Pt4SSe4Te3 in Cm (+2.4% biaxial strain in the (001) plane) was studied in r²SCAN+D3(BJ), where its cell volume per atom equals 23 Å^3/atom.
Within RPBE, a free-standing 2D crystal of Pt$_{3}$SeS$_{5}$ (ε$_{biax}$ = +0.75% in plane) (remark: doubtful) is found to have an electron affinity χ of 4.3 eV.
Within GGA-PBEsol, Ga$_{4}$Sb$_{3}$P in P-43m is found to have a cell volume per atom of 26 Å^3/atom.
Within MACE-MPA-0 (machine-learned potential), Y$_{2}$ScAlO$_{6}$ (yttrium scandium aluminum oxide) in P-6m2 is found to have a cell volume per atom of 13 Å^3/atom.
K$_{2}$NiCl$_{4}$ (potassium nickel chloride) in P4/mmm was studied in optB88-vdW (remark: doubtful), where its m$_{e}$* equals 1.83 m0.
Within r2SCAN meta-GGA, Ta$_{5}$VN$_{6}$ (tantalum vanadium nitride) in P-62m is found to have a cell volume per atom of 11 Å^3/atom.
the Pd-Au-In compound PdAu$_{2}$In$_{3}$ in Cmmm (biaxially strained by -2% in the (100) plane) was studied in PET-OMAD-S (machine-learned potential) (remark: doubtful: it relaxed to a cell whose proportions differ from the given one's by over 8%), where its cell volume per atom equals 20 Å^3/atom.
Within GGA-PBE, CdZnTe$_{2}$ (cadmium zinc telluride) in P3m1 (pressurized to 3 GPa) is found to have a lowest optical phonon frequency at Γ (imaginary shown as negative) of 51.56 1/cm.
Within PET-OMat-S (machine-learned potential), HfMoTi$_{2}$O$_{8}$ (hafnium molybdenum titanium oxide) in P2 is found to have a cell volume per atom of 13 Å^3/atom.
Within GFN1-xTB (tight binding), GeSi3 in P3m1 (remark: without LO-TO splitting) is found to have a maximum zone-center phonon frequency (no LO-TO splitting) of 445 1/cm. In the lab, Si0.75Ge0.25 (diamond-type random alloy, Fd-3m) shows a highest zone-centre phonon of 502 cm⁻¹ (film, 300 K, Raman scattering).
Within GGA-PBE, CuNi2O3 in Cmcm (remark: doubtful) is found to have a formation energy from the elements of -0.5 eV/atom.
RbBr (rubidium bromide) in Pm-3m was studied in WC, where its calculated band gap equals 4.3 eV. Experimentally, RbBr (Fm-3m) has an optical gap of 6.6 eV (lowest absorption peak).
Within PET-OMat-S (machine-learned potential), the Li-Cd-Bi compound LiCdBi in F-43m (remark: without LO-TO splitting) is found to have a maximum zone-center phonon frequency (no LO-TO splitting) of 205 1/cm.
BaBrI in P3m1 was studied in PBE0@PBE, where its calculated lowest direct band-gap energy E$_{dir}$ equals 5.732 eV. As measured, BaBrI (Pnma) has a band gap of 5.58 eV (measured exciton peak).
Within GGA-PBEsol, CaAl2 in I4/mmm (on the lattice of CaCd2) is found to have a lowest optical phonon frequency at Γ (imaginary shown as negative) of 137.1 1/cm.
Within PET-OMat-S (machine-learned potential), a free-standing 2D crystal of SbVS$_{4}$ is found to have a formation energy from the elements of -0.5 eV/atom.
cubic CsGeBr3 in Pm-3m was studied in r2SCAN meta-GGA, where its cell volume per atom equals 34 Å^3/atom.
zinc-blende AlAs in F-43m was studied in PET-OMAD-S (machine-learned potential), where its cell volume per atom equals 23 Å^3/atom. Experiment gives it a volume of 22.67 Å³/atom (diffraction).
Nb3CN2 in R32 was studied in DFT-LDA, where its length of lattice vector a equals 5.110 Å, its cell parameter along the c axis equals 8.497 Å, its mass density equals 8.264 g/cm³ and its average nearest-neighbor distance equals 2.213 Å.
InGaZnO$_{4}$ (indium gallium zinc oxide) in R3m (biaxially strained by +0.75% in the (0001) plane) was studied in PBE+D3(BJ) (remark: doubtful), where its reciprocal of the direction-averaged inverse hole effective mass equals 0.972 m0.
Within GGA-PBEsol, thortveitite-type In$_{2}$Ge$_{2}$O$_{7}$ in C2/m (+2% axial strain in the [010] direction) (remark: without LO-TO splitting) is found to have a maximum zone-center phonon frequency (no LO-TO splitting) of 978 1/cm.
Within GGA-PBEsol, η-Cu2In in P63/mmc (remark: doubtful: it includes the strain energy of another functional's geometry) is found to have a formation energy from the elements of 0.1 eV/atom. In experiments on it, the formation enthalpy is -24 kJ/mol (η).
Within MS2, the Ta-Ag compound TaAg$_{3}$ in Pm-3m is found to have a cell volume per atom of 17 Å^3/atom.
Within GGA-PBEsol, MgZn$_{3}$O$_{4}$ (magnesium zinc oxide) in Cc is found to have a mass density of 4.981 g/cm³, an average nearest-neighbor distance of 1.968 Å, a length of lattice vector a of 6.487 Å, a unit cell dimension b of 11.24 Å, a cell parameter along the c axis of 6.120 Å and a ∠(a, c) of the conventional cell of 121.7 degrees.